{"compound": "(110) LiAsSe2 surface", "space_group": "C2/m", "system": "film thickness 16.2 Å", "method": "HSE06@PBE", "theoretical direct band gap [eV]": 0.491, "experiment": "bulk LiAsSe2 (Cc): band gap = 1.06 eV (powder)"}
{"compound": "MoSSe", "space_group": "P-3m1", "system": "freestanding sheet, number of layers: 3", "method": "HSE06@PBE", "remark": "doubtful", "IP [eV]": 5.52}
{"compound": "(010) Rh2O3(II)-type Al2O3 surface", "system": "film thickness 7.2 Å", "method": "PBE+D3(BJ)", "IP [eV]": 6.31}
{"compound": "K4BrCl3", "space_group": "Im-3m", "method": "GGA-PBEsol", "formation enthalpy [eV per atom]": -1.91}
{"compound": "In2AlCu3O6", "space_group": "C2/m", "method": "GGA-PBEsol", "bulk modulus B0 [GPa]": 149}
{"compound": "Zr2Se3Te", "space_group": "Cm", "method": "PBE+D3(BJ)", "formation enthalpy [eV per atom]": -1.22}
{"compound": "NbWMo2", "space_group": "Cmm2", "system": "(010) surface, 9.1 Å film", "method": "PET-MAD-S 1.6 (machine-learned potential)", "E_surf [J/m^2]": 2.89}
{"compound": "γ-Co2SiO4", "system": "neutral antisite Si on the Co sublattice, supercell of 28 atoms", "method": "vdW-DF-C09", "electronic density of states near the Fermi level (within about 0.4 eV) [states/eV per atom]": 0.475, "spin polarisation near the Fermi level [%]": -99.80, "net spin magnetization integrated over the cell [Bohr magnetons]": 19, "highest spin magnetic moment among all atomic sites [Bohr magnetons]": 2.421}
{"compound": "BiSbS3", "space_group": "C2", "method": "HSE06+D3(BJ)", "theoretical widest gap in the density of states around EF [eV]": 1.365, "theoretical energy gap between occupied and unoccupied states [eV]": 1.365}
{"compound": "NbMoS2Se2", "space_group": "P-6m2", "system": "neutral Nb-on-Mo antisite, 24-atom cell", "method": "r²SCAN+D3(BJ)", "average outward movement of the atoms coordinating the defect site [Å]": 0.032, "maximum change in position of a host atom [Å]": 0.063}
{"compound": "(11-20) Fe3Ge2 surface", "space_group": "P-6m2", "system": "film thickness 5.9 Å", "method": "PET-OMat-S (machine-learned potential)", "E_surf [J/m^2]": 1.47}
{"compound": "Bi3SbSe2Te4", "space_group": "Cm", "system": "sheet, 2 layers", "method": "PBE+D3(BJ)", "cleavage energy [J/m^2]": 0.48}
{"compound": "(11-20) Ge3Si surface", "space_group": "P3m1", "system": "5.9-Å-thick slab passivated with hydrogen", "method": "GGA-PBE", "electron affinity χ [eV]": 3.03}
{"compound": "(11-20) Pb2SSe surface", "space_group": "R-3m", "system": "film thickness 4.2 Å", "method": "DFT-LDA", "IP [eV]": 4.87}
{"compound": "AlGa2In2As5", "space_group": "Imm2", "method": "GGA-PBEsol", "theoretical E_gap [eV]": 0.19}
{"compound": "ZnCdMg2O4", "space_group": "Pmm2", "system": "neutral O monovacancy (site 2 of 4), 32-atom supercell, elemental reference states", "method": "DFT-LDA", "remark": "doubtful: it includes the strain energy of another functional's geometry", "E_f [eV]": 5.99}
{"compound": "NaAlGe", "space_group": "P4/nmm", "system": "(100) surface, 10.5 Å film", "method": "GGA-PBE", "E_surf [J/m^2]": 0.55}
{"compound": "LaCeO2Te", "space_group": "I4mm", "system": "(100) surface, 4.1 Å film", "method": "GGA-PBE", "remark": "doubtful", "theoretical E_gap [eV]": 0.00}
{"compound": "Si3CGe2", "space_group": "Cm", "method": "GGA-PBE", "electronic density of states near the Fermi level (within about 0.4 eV) [states/eV per atom]": 0.140}
{"compound": "GeSi2O6", "space_group": "C2", "system": "substitutional Ga on the Ge site, 1 in every 4 substituted", "method": "GGA-PBEsol", "cell length a [Å]": 8.768, "b lattice parameter [Å]": 4.936, "lattice constant c [Å]": 5.523, "average bond length at the dopant site (4 nearest neighbors) [Å]": 1.818, "volume change per atom [%]": 1.634}
{"compound": "Ni2P", "space_group": "P-62m", "system": "neutral Ni monovacancy (4-fold site), 27-atom supercell, Ni-rich conditions", "method": "SevenNet-l3i5 (machine-learned potential)", "E_f [eV]": 0.68}
{"compound": "WMoZr2O10", "space_group": "Cm", "method": "GGA-PBEsol", "theoretical widest gap in the density of states around EF [eV]": 0.764, "theoretical energy gap between occupied and unoccupied states [eV]": 0.764}
{"compound": "Sn2HfS5Se", "space_group": "P3m1", "system": "substitutional Cl on the Se site, 1 in every 4 substituted", "method": "PBE+D3(BJ)", "substitution energy [eV]": -0.75}
{"compound": "(110) zinc-blende AlP surface", "space_group": "F-43m", "system": "film thickness 7.7 Å", "method": "GGA-PBE", "remark": "doubtful: it includes the strain energy of another functional's geometry", "E_surf [J/m^2]": 0.89}